{"formula": "CuBiS2(11-20)", "sg": "R-3m", "case": "slab thickness = 10.4 Å", "xc": "SOGGA", "ionization potential [eV]": 4.8}
{"formula": "RuPtNi3Al5", "sg": "P4mm", "case": "(110) surface, 8.4 Å film", "xc": "DFT-r2SCAN", "work function Φ [eV]": 4.8}
{"formula": "gamma-tellurium(IV) oxide", "sg": "P212121", "xc": "HSEsol", "computed largest spacing between adjacent energy levels near the Fermi level [eV]": 4.181, "computed E_LUMO − E_HOMO [eV]": 4.181, "measured": "TeO2 (P41212): band gap 3.58 eV (powder, 295 K, diffuse reflectance)"}
{"formula": "AuAg2In(100)", "sg": "I-4m2", "case": "slab thickness = 6.3 Å", "xc": "HISS", "computed band gap Eg [eV]": 0.0}
{"formula": "La2NiSb", "sg": "Pnma", "case": "(010) surface, 6.7 Å film", "xc": "DFT-r2SCAN", "⟨dNN⟩ [Å]": 2.660, "z_max − z_min of the slab's atomic positions [Å]": 4.737, "smallest interatomic separation [Å]": 2.435}
{"formula": "RuRhPt6", "sg": "P4/mmm", "case": "neutral C interstitial, 32-atom cell, from the pure elements", "xc": "DFT-r2SCAN", "remark": "doubtful", "ΔEf [eV]": 1.6}
{"formula": "La5Ge2Te", "sg": "Fmmm", "case": "tin dopant on a germanium site (site 2 of 2), 1 in every 8 substituted", "xc": "DFT-HSE06", "N(E) within ~0.4 eV of EF [states/eV per atom]": 0.935}
{"formula": "Zr6Co4AgAu", "sg": "I4/mmm", "xc": "EAM (force field)", "compression modulus [GPa]": 130}
{"formula": "La4GaSb", "sg": "C2/c", "xc": "DFT-PBEsol", "N(E) within ~0.4 eV of EF [states/eV per atom]": 1.081, "Voigt–Reuss–Hill shear modulus [GPa]": 21.52, "Hill-averaged Young's modulus [GPa]": 55.94, "Poisson's ratio (Hill)": 0.299, "polycrystalline longitudinal elastic wave velocity vl [km s⁻¹]": 3.285, "transverse wave speed cT in a polycrystalline solid [km s⁻¹]": 1.758}
{"formula": "ZrPdSi", "sg": "Pnma", "case": "yttrium dopant on a zirconium site, 1 in every 8 substituted", "xc": "r2SCAN+D3(BJ)", "substitutional energy [eV]": 0.4}
{"formula": "La9Ga4(101)", "sg": "I4/m", "case": "slab thickness = 9.3 Å", "xc": "HSE12s", "work function Φ [eV]": 2.5}
{"formula": "Ca2Ni2Ga3(100)", "sg": "C2/m", "case": "slab thickness = 8.9 Å", "xc": "DFT-r2SCAN", "specific surface energy [J/m2]": 1.1}
{"formula": "IrAl2(10-10)", "sg": "P-62m", "case": "slab thickness = 18.4 Å", "xc": "DFT-r2SCAN", "⟨dNN⟩ [Å]": 2.539, "z_max − z_min of the slab's atomic positions [Å]": 16.87, "smallest interatomic separation [Å]": 2.448}
{"formula": "BaS", "sg": "R-3m", "case": "neutral S vacancy, under +0.8% of biaxial strain in the (111) plane, 32-atom cell", "xc": "HSE12", "remark": "doubtful: the run may have ended in a false, metastable or unconverged electronic or spin state", "computed largest spacing between adjacent energy levels near the Fermi level [eV]": 1.771, "total spin magnetic moment of the cell [Bohr magnetons]": 2, "highest spin magnetic moment among all atomic sites [Bohr magnetons]": 0.021, "measured": "undoped BaS (rock salt, Fm-3m): band gap 3.8 eV (indirect)"}
{"formula": "Na2CdBr2Cl2", "sg": "Cmmm", "xc": "DFT-PBEsol", "average nearest-neighbor distance around Cl (CN = 4) [Å]": 2.765}
{"formula": "Zr4NbZn5", "sg": "P4/mmm", "xc": "DFT-PBEsol", "mean atomic volume [Å3/atom]": 17}
{"formula": "Sr2Pd4Sn3As", "sg": "P-4m2", "xc": "r2SCAN+SOC", "N(E) within ~0.4 eV of EF [states/eV per atom]": 0.481}
{"formula": "B1 scandium monosulphide", "case": "copper dopant on a scandium site, 1 in every 16 substituted", "xc": "PET-OMat-S (machine-learned potential)", "substitutional energy [eV]": 2.4}
{"formula": "RuO2", "sg": "P42/mnm", "xc": "WC", "remark": "doubtful: it includes the strain energy of another functional's geometry", "formation energy [eV per atom]": -1.1, "measured": "formation enthalpy -305 kJ/mol"}
{"formula": "ordered CdS0.75Te0.25", "sg": "Cm", "case": "bromine dopant on a tellurium site, 1 in every 4 substituted", "xc": "r2SCAN+rVV10+SOC", "remark": "doubtful: it includes the strain energy of another functional's geometry", "substitutional energy [eV]": 0.1}
{"formula": "AgBi2O3F", "sg": "P21/m", "case": "(010) surface, 8.9 Å film", "xc": "DFT-PBEsol", "electron affinity χ [eV]": 3.2}
{"formula": "TaSnSSe3", "sg": "P3m1", "case": "neutral tin antisite on the tantalum site, 24-atom supercell, referenced to the pure elements", "xc": "HSE06+D3(BJ)", "remark": "doubtful: it includes the strain energy of another functional's geometry", "ΔEf [eV]": 1.0}
{"formula": "ZnInF6(11-20)", "sg": "R-3", "case": "slab thickness = 5.3 Å", "xc": "DFT (LDA)", "remark": "doubtful: it includes the strain energy of another functional's geometry", "specific surface energy [J/m2]": 0.5}
{"formula": "ScVO4", "sg": "C2/c", "case": "Ir substituting for V, 1 in 4", "xc": "vdW-DF", "remark": "doubtful: it includes the strain energy of another functional's geometry", "substitutional energy [eV]": 7.5}